formula & symmetry & system & functional & result & expt. \\
\hline
In$_{4}$N$_{3}$Cl$_{3}$ & Cm, monoclinic & -1% biaxial strain parallel to (001) & PET-MAD-S 1.6+D3(BJ) (machine-learned potential) & volume 20 Å³/atom & - \\
Fe$_{3}$Cu$_{3}$Sn$_{2}$ & P-6m2, hexagonal & - & DFT-PBE & density of states at the Fermi level 0.384 states/eV per atom; spin polarisation near the Fermi level 2.60 %; largest spin moment on one atom 2.462 μB & - \\
PtRhNiAl$_{3}$ & P3m1, trigonal & - & DFT-PBEsol & density of states within about 0.2 eV of the Fermi level 0.511 states/eV per atom; Drude plasma energy (mean over directions) 6.200 eV; Drude plasma energy (in the basal plane) 6.170 eV; Drude plasma energy (along c) 6.258 eV; resistivity times mean free path, ρλ (mean over directions) 8.713 10⁻¹⁶ Ω m²; resistivity times mean free path, ρλ (in the basal plane) 8.854 10⁻¹⁶ Ω m² & - \\
Sr$_{3}$Sn$_{2}$O$_{7}$ & I4/mmm, tetragonal & - & SevenNet-l3i5 (machine-learned potential) & volume 15 Å³/atom & Sr3Sn2O7 (Cmcm): volume 14.12 Å³/atom (diffraction) \\
PbZn2PBi & P4mm & - & DFT-PBE & density 7.229 g/cm³; mean distance to the nearest neighbour 2.726 Å; lattice constant a 4.050 Å; lattice constant c 8.094 Å; mean distance from the Bi site to its 4 nearest neighbours 2.835 Å & - \\
SiGe7 & P3m1 & -4.5% uniaxial strain along [0001] & DFT (LDA) & volume 21 Å³/atom & - \\
ilmenite-type magnesium metagermanate & - & at the lattice parameters of MgTiO$_{3}$ & DFT (LDA) & elastic constant C33 268.7 GPa; elastic constant C44 78.35 GPa; Poisson's ratio (Hill average) 0.248; longitudinal speed of sound in a polycrystal 7.638 km/s; transverse speed of sound in a polycrystal 4.424 km/s; elastic Debye temperature 681.4 K & unstrained MgGeO3 (ilmenite structure, R-3): longitudinal speed of sound 7.97 km/s (polycrystal), transverse speed of sound 4.21 km/s (polycrystal) \\
LiAg$_{2}$Al & P4/mmm, tetragonal & +0.5% biaxial strain parallel to (001) & DFT-PBE & volume 16 Å³/atom & unstrained LiAg2Al (Fm-3m): volume 15.74 Å³/atom (diffraction) \\